formula  space group  case  method  remark  result  observed
GaB4As3PSb  P1, no. 1  -  hybrid DFT (HSE06)  -  computed band gap 1.5 eV  -
copper silver aluminum telluride (CuAgAl2Te4)  P1, no. 1  -  DFT (LDA)  doubtful: the gap is so narrow that the bands may be crossed or inverted  computed band gap 0.1 eV  -
tungsten carbide (WC)  I4_1/amd, no. 141  -  DFT (r2SCAN)  -  density 14.10 g/cm³; mean distance to the nearest neighbour 2.129 Å; lattice constant a 2.998 Å; lattice constant c 20.53 Å; mean distance from the C site to its 2 nearest neighbours 2.129 Å  WC (P-6m2): density = 15.6 g/cm³ (ceramic, hot-pressed)
PbMg2Cl6  P-31m  -  DFT-PBEsol  -  median energy of the optical transitions 8.491 eV  -
NpOSe  P4/nmm, no. 129  +2.4% uniaxial deformation along [100], cell otherwise fixed  PBEsol+SOC  -  magnetic moment 0.9 μB per atom  -
Sc-Co-Sn compound Sc2CoSn  P4/mmm, no. 123  -  DFT-PBEsol  -  bulk modulus 92 GPa  -
Ag4ZnCdO8  F-43m  on the lattice of Cu4ZnCdO8  DFT (r2SCAN)  doubtful: the cells may be in different spin or electronic states, so their differences needn't come from the stated change  reflectance at 589 nm 33.14 %; refractive index at 589 nm 2.948; extinction coefficient at 589 nm 1.432; refractive index at 193 nm 1.084; extinction coefficient at 193 nm 0.893  -
rock-salt YN  Fm-3m, no. 225  +3.38% shear, axes [001] and [110]  hybrid DFT (HSE06)  -  computed smallest direct gap 1.455 eV; energy relative to the unstrained cell 7.058 meV/atom; shear stress 4.601 GPa  unstrained YN (Fm-3m): smallest direct gap = 1.45 eV (powder, optical absorption edge)
CaCrBr6  R-3  -  BEEF-vdW  -  magnetic moment 0.3 μB per atom  -
Sc-Rh-Cu compound Sc2RhCu  Fm-3m, no. 225  -  HISS  -  density of states within about 0.2 eV of the Fermi level 0.489 states/eV per atom; mean Fermi velocity 6.752 10⁵ m/s; shear modulus (Hill average) 41.94 GPa; Young's modulus (Hill average) 112.8 GPa; elastic constant C11 173.2 GPa; elastic constant C12 94.49 GPa  -
MoRh3Pt4  I4/mmm  -  DFT (r2SCAN)  -  volume 15 Å³ per atom  -
Sc-Mn-Al compound ScMn2Al5  I4/mmm, no. 139  -0.8% (001) biaxial strain  DFT (r2SCAN)  -  volume 15 Å³ per atom  -